First-principles data

| Formula | Symmetry | Case | measured | Method | Remark | Theoretical minimum direct band gap [eV] |
|---|---|---|---|---|---|---|
| NiHoSb | F-43m, no. 216 | - | - | DFT (r2SCAN) | 4f levels left out | 1.33 |
| K2Mn(SO4)2·2H2O | P-1 | - | - | hybrid DFT (HSE06) | - | 6.03 |
| CsCl-type TlI | - | - | TlI (Cmcm): band gap 2.8 eV | r2SCANh | - | 2.90 |
| cubic perovskite ZrCaO$_3$ | - | - | - | HSE06+D3 | - | 5.35 |
| PdAg$_2$O$_2$ | Immm, no. 71 | using the r²SCAN-relaxed structure | - | B3LYP | - | 2.61 |
| RbScSe$_2$O$_6$ | P6$_3$mc, no. 186 | - | optical gap 4.9 eV (298 K, UV-vis diffuse reflectance) | r2SCAN0 | - | 7.11 |
| CdNa$_2$Ge$_2$S$_6$ | Cc, no. 9 | using the r²SCAN-relaxed structure | - | hybrid DFT (HSE06) | - | 3.43 |
| AlCaSiN$_3$ | Cc, no. 9 | using the r²SCAN-relaxed structure | AlCaSiN3 (Cmc21): optical gap 5.3 eV (powder, absorption edge, approximate, diffuse reflection) | DD-RSH-CAM | - | 5.77 |
| Cs2HfF6 | P-3m1 | - | - | HSE06, corrected for spin-orbit coupling | - | 9.35 |
| CuBiOSe | P4/nmm, no. 129 | using the r²SCAN-relaxed structure | - | HISS | - | 1.58 |
| tetragonal Na$_3$SbS$_4$ | P-42$_1$c, no. 114 | - | - | revPBE | - | 1.99 |
| Cs2CO3 | P21/c | - | - | B3LYP | it relaxed far from the starting structure | 4.84 |